Simulation summary

Cu2InGaO4 (P-3m1)
functional: PBE
volume: 13.0 Å^3/atom

Ti4CN (I-4m2)
functional: PET-OMAD-S (machine-learned potential)
volume: 12.7 Å^3/atom

Al5InP6 (P31m)
functional: PBE
volume: 21.7 Å^3/atom

D023 ZrAl3 (I4/mmm)
functional: PET-OMAD-S (machine-learned potential)
volume: 17.0 Å^3/atom
measured: volume 17.26 Å³/atom (diffraction)

Ba2BiPbO6 (C2/m)
functional: PBE
volume: 16.7 Å^3/atom

ordered Sn0.5Si0.5O2 (P21/c)
functional: rigid-ion Morse (force field)
volume: 10.1 Å^3/atom

InAl2P2As (Imm2)
functional: MACE-MPA-0+D3(BJ) (machine-learned potential)
volume: 22.7 Å^3/atom

Ga4TeSeS2 (Pm)
functional: PBE
volume: 27.4 Å^3/atom

BaCa3Ti4O12 (Im-3m)
functional: SevenNet-0 (machine-learned potential)
volume: 12.1 Å^3/atom

BaSnHf2O6 (Pmm2)
functional: PBEsol
volume: 14.2 Å^3/atom

NaBiS2 (Fdd2)
functional: PBE
volume: 24.5 Å^3/atom

In2GaN3 (I-4m2)
functional: PET-MAD-S 1.6 (machine-learned potential)
volume: 14.1 Å^3/atom